Simulation summary

r2SCAN gives Al2NP (No. 156) (+0.8% (11-20) biaxial strain) a volume of 15.1 Å³ per atom.
optB88-vdW predicts that NiAs-type IrSn (P63/mmc) (+1.5% biaxial strain in the (11-20) plane, other dimensions held) (remark: without LO-TO splitting) has a highest zone-center phonon of 157 cm⁻¹.
AM05 predicts that BaAgZnAl2 (No. 44) has a density of states within about 0.2 eV of the Fermi level of 0.645 states/eV per atom.
PBEsol gives Ba2Ga3Al (Cm) a volume of 26.4 Å³ per atom.
TASK gives SrBePH (No. 156) (fixed CaBePH cell) a calculated band gap of 2.12 eV.
HSE06 gives ZrGeO4 (I41/a) (+1.6% biaxial strain in the (100) plane, other dimensions held) (remark: without LO-TO splitting) a highest zone-center phonon of 781 cm⁻¹. In the lab, unstrained ZrGeO4 (I41/a) shows a highest zone-centre phonon of 802 cm⁻¹ (powder, Raman spectroscopy).
r2SCAN+D3(BJ) predicts that Zr2Ti2Pd3PtSi4 (Fmm2) has a volume of 17.5 Å³ per atom.
WC predicts that zinc-blende beryllium monosulfide (No. 216) (-1% (111) biaxial strain) has a volume of 14.0 Å³ per atom.
MACE-MPA-0 (machine-learned potential) gives AlTiSiN (P63mc) (remark: doubtful: it relaxed to a cell whose proportions differ from the given one's by over 8%) a lowest optical phonon at the zone centre (negative if imaginary) of 27.35 cm⁻¹.
PBEsol predicts that ordered Mg0.5Zn0.5O (No. 187) has a lowest optical phonon at the zone centre (negative if imaginary) of 197.2 cm⁻¹, a mean lattice thermal conductivity at 300 K of 28.03 W/(m K), a lattice thermal conductivity across the c axis at 300 K of 22.86 W/(m K), a lattice thermal conductivity along the c axis at 300 K of 38.37 W/(m K) and a mean lattice thermal conductivity at 300 K with a single isotope of each element of 29.10 W/(m K).
PBEsol predicts that Sn4CdPbS2Te4 (No. 8) has a density of 6.730 g/cm³, a mean distance to the nearest neighbour of 2.942 Å, a lattice constant a of 22.13 Å, a lattice constant b of 4.309 Å, a lattice constant c of 7.519 Å and a β of the conventional cell of 109.6 °.
r2SCAN predicts that Cd4MgSe4Te (Imm2) (remark: without LO-TO splitting) has a highest zone-center phonon of 292 cm⁻¹.
AM05 predicts that SnMoGe2 (No. 26) (fixed SnPbGe2 cell) has a density of states within about 0.2 eV of the Fermi level of 0.800 states/eV per atom, a spin polarisation near the Fermi level of 5.82 % and a largest spin moment on one atom of 0.647 μB.
r2SCAN+D3(BJ) gives 1T-niobium(IV) selenide (No. 164) (strained +3.6% in shear between [11-20] and [0001]) a calculated band gap of 0.00 eV. In the lab, unstrained NbSe2 (2H, P63/mmc) shows a band gap of 0 eV (a metal, no gap).
r2SCAN predicts that Hf2AlC (No. 166) has a calculated band gap of 0.00 eV.
HSE06 gives CuAu2AsTe4 (I-42m) a formation energy of -0.02 eV per atom.
HSE06 gives TiNb2 (No. 65) a lowest optical phonon at the zone centre (negative if imaginary) of 92.50 cm⁻¹.
PET-MAD-S 1.6 (machine-learned potential) gives W2Ta2Si7Ge (I4mm) (remark: without LO-TO splitting) a highest zone-center phonon of 399 cm⁻¹.
PBEsol predicts that Mg2HgZn5S8 (No. 156) has a bulk modulus of 69 GPa.
SevenNet-0 (machine-learned potential) predicts that RbAgPbF6 (P312) has a volume of 21.1 Å³ per atom.
r2SCAN gives MgZn2PBr3 (No. 6) (fixed CdZn2PBr3 cell) a mean distance to the nearest neighbour of 2.424 Å and a mean distance from the Mg site to its 4 nearest neighbours of 2.549 Å.
HSE06+D3(BJ) gives Hf3TeSe5 (No. 157) a calculated band gap of 0.62 eV.
BLYP predicts that Ti3Mn2Pd (No. 123) has a volume of 14.6 Å³ per atom.
PBEsol gives ordered Sn1.5Ge1.5N4 (No. 166) (remark: without LO-TO splitting) a highest zone-center phonon of 791 cm⁻¹.